Computed values

K$_{2}$HSBr(010) surface [P2$_{1}$/m, No. 11], 7.2 Å film | hybrid DFT (HSE06) | E$_{vac}$ − E$_{CBM}$: 1.53 eV
Ta5Ni4P4 [P-1], neutral Ni vacancy, 26-atom cell, from the pure elements | DFT (r2SCAN) | formation energy E$_{f}$: 0.90 eV
Sr$_{2}$TeBr$_{2}$ [R$\bar{3}$m, No. 166], neutral $\mathrm{Br_{Te}}$ defect, 35-atom cell, from the pure elements | HSE06+D3(BJ) (remark: doubtful: it includes the strain energy of another functional's geometry) | formation energy E$_{f}$: 0.72 eV
Ni2CuAl4 [C2/m] | vdW-DF3-opt2 (remark: doubtful) | electronic DOS in a window of about ±0.4 eV centered on the Fermi energy: 0.314 states/eV per atom
CrPt$_{2}$ [Fmmm, No. 69], neutral $\mathrm{V_{Pt}}$ defect, 36-atom cell, Cr-rich | MACE-MPA-0 (machine-learned potential) | formation energy E$_{f}$: 1.60 eV
Ag$_{2}$PdSn [P$\bar{6}$m2, No. 187], $\mathrm{Cd_{Pd}}$ defect, 1 in 9 | hybrid DFT (HSE06) (remark: doubtful) | electronic DOS in a window of about ±0.4 eV centered on the Fermi energy: 0.353 states/eV per atom
CrIr3 [Pm-3m], (311) surface, 6.8 Å film | rMS-RPBEl | electron work function: 4.66 eV
CaV$_{2}$O$_{5}$ [Pmmn, No. 59] | hybrid DFT (HSE06) | theoretical E$_{gap}$ (HOMO-LUMO): 3.241 eV | highest spin moment of any atom: 0.783 Bohr magnetons
BaIr$_{2}$GaSn [P4/nmm, No. 129], neutral $\mathrm{Ir_{Sn}}$ defect, 30-atom cell, from the pure elements | PET-MAD-S 1.6 (machine-learned potential) | formation energy E$_{f}$: 1.35 eV
ScCoPdAl [F$\bar{4}$3m, No. 216], neutral $\mathrm{V_{Co}}$ defect, 32-atom cell, from the pure elements | DFT (r2SCAN) | formation energy E$_{f}$: 0.60 eV
Fr$_{2}$WOCl$_{5}$ [I4mm, No. 107], $\mathrm{S_{O}}$ defect, 1 in 4 | DFT (r2SCAN) | ΔE$_{sub}$: 2.48 eV
ScMnSi [P4/nmm, No. 129] | MACE-MPA-0 (machine-learned potential) (remark: without LO-TO splitting) | top zone-centre optical mode: 351 cm^-1
SrSnS2 [Cm], (010) surface, 5.9 Å film | hybrid DFT (HSE06) | IP: 4.14 eV
TaFePt14 [P4/mmm], neutral Pt vacancy (site 1 of 5), 32-atom cell, from the pure elements | DFT (r2SCAN) | formation energy E$_{f}$: 0.74 eV
L12 PdCu3 [Pm-3m], Sb substituting for Pd, 1 in 8 | vdW-DF2 | electronic DOS in a window of about ±0.4 eV centered on the Fermi energy: 0.280 states/eV per atom
alpha-PbO2-type SnO$_{2}$, $\mathrm{Ir_{Sn}}$ defect, 1 in 8 | DD-RSH-CAM (remark: doubtful) | theoretical widest DOS gap near the Fermi level E$_{F}$: 3.402 eV; vs measured: SnO2 (Pbcn): band gap 3.74 eV (film, optical transmission)
Hf6MnAs2 [P31m] | HSEsol | electronic DOS in a window of about ±0.4 eV centered on the Fermi energy: 0.439 states/eV per atom | spin polarization P close to the Fermi level: -6.39 % | highest spin moment of any atom: 2.872 Bohr magnetons
keithconnite (Pd$_{20}$Te$_{7}$) | vdW-DF-cx | electronic DOS in a window of about ±0.4 eV centered on the Fermi energy: 0.456 states/eV per atom
Pt$_{3}$Ni$_{2}$CuAl$_{6}$ [Cmmm, No. 65] | DFT (r2SCAN) | electronic DOS in a window of about ±0.4 eV centered on the Fermi energy: 0.339 states/eV per atom
PdAuBi4 [P21/c] | PET-OMat-S (machine-learned potential) (remark: without LO-TO splitting) | top zone-centre optical mode: 151 cm^-1
Ir2ZnAl [P4/mmm], neutral Al-on-Zn antisite, 32-atom cell | hybrid DFT (HSE06) | electronic DOS in a window of about ±0.4 eV centered on the Fermi energy: 0.176 states/eV per atom
TiRuRhAl [F-43m] | DFT (r2SCAN) (remark: doubtful: the gap is so narrow that the bands may be crossed or inverted) | theoretical direct band gap: 0.110 eV
BiRhF$_{6}$ [R$\bar{3}$, No. 148] | hybrid DFT (HSE06) | theoretical widest DOS gap near the Fermi level E$_{F}$: 3.692 eV | theoretical E$_{gap}$ (HOMO-LUMO): 3.692 eV
PbCd$_{3}$S$_{4}$ [Cm, No. 8] | N12 | hole eff. mass (directional harmonic avg.): 0.989 mₑ | Voigt–Reuss–Hill shear modulus: 11.28 GPa | isotropic Young's modulus in the Voigt–Reuss–Hill (VRH) scheme: 30.51 GPa | Poisson's ratio (Voigt–Reuss–Hill average): 0.352 | v$_{L}$ (polycrystal): 3.026 km s⁻¹ | aggregate shear-wave velocity V$_{S}$: 1.445 km s⁻¹
RuPt3 [P4/mmm], (110) surface, 9.7 Å film | DFT (r2SCAN) | nearest-neighbor distance averaged over all atoms: 2.642 Å | distance between the top and bottom atomic planes of the slab: 7.713 Å | separation of the closest pair of atoms: 2.559 Å
HfAt$_{4}$ [P$\bar{1}$, No. 2] | r2SCAN+D3(BJ) | lattice parameter a: 7.293 Å | cell parameter along the b axis: 8.221 Å | c-axis length: 8.223 Å
Sc$_{2}$S$_{3}$ [R$\bar{3}$, No. 148], $\mathrm{Zr_{Sc}}$ defect (site 1 of 3), 1 in 12 | r2SCAN+SOC | theoretical widest DOS gap near the Fermi level E$_{F}$: 1.187 eV | theoretical E$_{gap}$ (HOMO-LUMO): 0.114 eV; vs measured: undoped Sc2S3 (Fddd): band gap 2.8 eV
BaSiO3 [R-3m], Ni substituting for Si (site 1 of 2), 8.33% Ni | hybrid DFT (HSE06) | lattice parameter a: 5.532 Å | c-axis length: 20.02 Å | average nearest-neighbor distance at the 6-coordinate dopant site: 1.848 Å | change in cell volume per atom: 0.300 %
Zr$_{5}$Se$_{4}$(110) surface [I4/m, No. 87], 14.6 Å film | r2SCAN+SOC | electronic DOS in a window of about ±0.2 eV centered on the Fermi energy: 0.531 states/eV per atom
La3Zn2Al [P4/mmm], (110) surface, 5.2 Å film | DFT (r2SCAN) | nearest-neighbor distance averaged over all atoms: 3.047 Å | distance between the top and bottom atomic planes of the slab: 3.161 Å | separation of the closest pair of atoms: 3.001 Å
AgF [P63/mmc], (10-10) surface, 10.6 Å film | DFT (LDA) | electron work function: 5.77 eV
Sr2NiCu, (10-10) film, about 7 Å thick (on the ordered crystal's own axes) | DFT (LDA) | electron work function: 3.08 eV